| Crystal | Symmetry | System | Theory | Remark | Result | experiment |
|---|---|---|---|---|---|---|
| monoclinic ordered In₀.₂₅Al₀.₇₅P₀.₇₅As₀.₂₅ | No. 5 | V(In)⁰, supercell of 48 atoms | HSE06 | - | calculated width of the largest electronic gap close to E_F 0.657 eV; calculated energy gap between occupied and unoccupied states 0.000 eV | - |
| Rb2ScAgF6 | R-3 | - | r²SCANh | - | calculated width of the largest electronic gap close to E_F 4.873 eV; calculated energy gap between occupied and unoccupied states 4.873 eV | - |
| Ba3Mg2Cu2Sb4 | P-3m1 | Sr substituting for Ba (12-fold site), 1 in 12 | r²SCAN+D3(BJ)-ATM | - | calculated width of the largest electronic gap close to E_F 0.371 eV; calculated energy gap between occupied and unoccupied states 0.371 eV | - |
| orthorhombic cobalt(III) phosphate | No. 62 | Ir(Co), 1-in-8 replacement | HSE06 | not the ground state; doubtful: the result may owe much to the strain of another method's geometry | calculated width of the largest electronic gap close to E_F 0.500 eV; calculated energy gap between occupied and unoccupied states 0.306 eV | - |
| Al4NP2As | Pmm2 | Ge substituting for Al (site 2 of 4), 1 in 16 | HSE06 | - | calculated width of the largest electronic gap close to E_F 1.226 eV; calculated energy gap between occupied and unoccupied states 0.000 eV | - |
| RbNaSe | P4/nmm | - | WC | - | calculated width of the largest electronic gap close to E_F 1.965 eV; calculated energy gap between occupied and unoccupied states 1.965 eV | - |
| wadsleyite (magnesium orthosilicate) | No. 74 | Ni(Mg) (site 2 of 3), 1-in-16 replacement | r2SCAN | - | calculated width of the largest electronic gap close to E_F 3.286 eV; calculated energy gap between occupied and unoccupied states 3.286 eV | undoped Mg2SiO4 (forsterite, Pnma): optical gap = 7.5 eV (single crystal, onset of absorption, possibly excitonic, band gap may be higher, optical transmission) |
| rhombohedral ordered Sc₀.₂₅In₀.₅Ga₀.₂₅N | No. 160 | Si(In) (site 2 of 2), 1-in-8 replacement | HSE06 | - | calculated width of the largest electronic gap close to E_F 1.141 eV; calculated energy gap between occupied and unoccupied states 0.000 eV | - |
| scheelite-type ScVO4 | I41/a | Nb substituting for Sc, 1 in 8 | LDA | doubtful | calculated width of the largest electronic gap close to E_F 2.110 eV | undoped ScVO4 (I41/amd): optical gap = 3.49 eV (77 K, lowest band of the luminescence excitation spectrum) |
| B3As2Sb | I-4m2 | Sn substituting for As, 1 in 10 | PBEsol | - | calculated width of the largest electronic gap close to E_F 0.729 eV; calculated energy gap between occupied and unoccupied states 0.000 eV | - |
| rhombohedral ordered AlP₀.₂As₀.₄Sb₀.₄ | No. 160 | - | PBEsol+D3(BJ) | - | calculated width of the largest electronic gap close to E_F 0.570 eV; calculated energy gap between occupied and unoccupied states 0.570 eV | - |
| monoclinic Na₃VBr₆ | No. 5 | Vac(Br)⁰ (site 2 of 3), supercell of 30 atoms | r2SCAN | doubtful | calculated width of the largest electronic gap close to E_F 1.313 eV | - |
| monoclinic WAlO₄ | No. 12 | Re(Al), 1-in-8 replacement | r2SCAN | doubtful: the cells may differ in a second way, such as a distortion that only some of them made, so their differences needn't come from the stated change | calculated width of the largest electronic gap close to E_F 0.640 eV; calculated energy gap between occupied and unoccupied states 0.000 eV | - |
| BaAgAuS2 | C2/m | - | r2SCAN | - | calculated width of the largest electronic gap close to E_F 1.114 eV; calculated energy gap between occupied and unoccupied states 1.114 eV | - |
| monoclinic KH₃O₂ | No. 14 | Cs(K), 1-in-8 replacement | GW (G0W0 from PBEsol) | - | calculated width of the largest electronic gap close to E_F 7.029 eV; calculated energy gap between occupied and unoccupied states 7.029 eV | - |
| orthorhombic gallium tantalate | No. 30 | - | r²SCAN+D3(BJ)-ATM | - | calculated width of the largest electronic gap close to E_F 4.001 eV; calculated energy gap between occupied and unoccupied states 4.001 eV | GaTaO4 (P2/c): band gap = 4.61 eV (powder, diffuse reflectance) |